Computed values

r2SCAN+rVV10 run on KNaS2 (space group P63/mmc) finished: net spin moment = 0.0 μB per atom
r2SCAN fit to orders, mean field run on VSiO3 (space group R-3), transition: Néel finished: MFA antiferromagnetic transition temperature T_N by energy-mapping analysis = 1980 K
HSE06 hybrid DFT run on gold chloride (AuCl) (space group I41/amd) finished: calculated E_gap = 2.1 eV
GGA-PBE run on NiH (space group Pm-3m) finished: largest atom-resolved magnetic moment = 0.23 Bohr magnetons, saturation magnetisation μ_0M_s = 0.17 T, magnitude of the spin polarisation of the Fermi-level density of states = 54 %, FM stabilisation energy against the most favourable competing order = 2 meV per magnetic atom
HSE06 hybrid DFT run on Ba9Hf7O21(OH)4 (space group P1) finished: atomic volume = 14 Å³/atom
r2SCAN meta-GGA run on LuYMgHg (space group F-43m) finished: shear modulus = 29 GPa, Young's modulus E = 75 GPa
r2SCAN+rVV10 run on rubidium zinc gallium arsenide (RbZnGa2As3) (space group Immm) finished: atomic volume = 26 Å³/atom
r2SCAN meta-GGA run on magnesium cadmium zinc nitride (Mg4CdZnN4) (space group P4/mmm) finished: atomic volume = 17 Å³/atom
r2SCAN+rVV10 run on BiVI5Br (space group Cc) finished: calculated E_gap = 0.5 eV
G0W0 from r2SCAN run on NaSH (space group R3m) finished: calculated minimum direct gap minus fundamental gap from G0W0, excluding exciton binding = 0.00 eV
HSE06 hybrid DFT run on CaGeO3 (space group R-3) finished: calculated smallest direct gap = 6.20 eV, density = 4.62 g/cc, signed distance to the hull of all other phases (positive above) = 95 meV atom⁻¹; vs experiment: CaGeO3 (perovskite, Pnma): density = 5.17 g/cm³
HSE06 hybrid DFT run on thallium gold fluoride (TlAuF6) (space group R-3m) finished: calculated smallest direct gap = 3.48 eV, density = 6.02 g/cc, signed distance to the hull of all other phases (positive above) = 204 meV atom⁻¹
r2SCAN meta-GGA run on RbIn2SbO6 (space group C2/m) finished: atomic volume = 18 Å³/atom
HSE06 hybrid DFT run on LiBO2 (space group Pna21) finished: calculated E_gap = 10.1 eV; vs experiment: LiBO2 (P21/c): optical gap = 7.56 eV (vacuum-UV transmission cutoff)
r2SCAN+U run on TlMnO(PO4) (space group Pnma) finished: density = 5.59 g/cc, signed distance to the hull of all other phases (positive above) = 72 meV atom⁻¹
r2SCAN meta-GGA run on SmAu4In (space group F-43m) (remark: 4f moments left out) finished: net spin moment = 0.0 μB per atom